crystal	symmetry	functional	cell volume per atom [Å^3/atom]	expt.
B1 Fe1 K1 O4	No. 14	r2SCAN+U	15	-
C1 Np1 O5	No. 44	r2SCAN+rVV10	13	-
O4 Os1 Sr1	No. 7	DFT (r2SCAN)	13	-
CuNiO2	I41/amd	DFT (r2SCAN)	9	-
Br6 Cs2 La1 Li1	No. 166	r2SCAN+rVV10	35	-
Cs2 Mo1 O4	No. 12	DFT (PBE)	24	Cs2 Mo1 O4 (Pnma): volume = 23.15 Å³/atom (diffraction)
Ga1 H2 Mg2 Ni3	No. 123	DFT (r2SCAN)	11	-
H3 K1 Yb1	No. 62	DFT (PBE)	18	-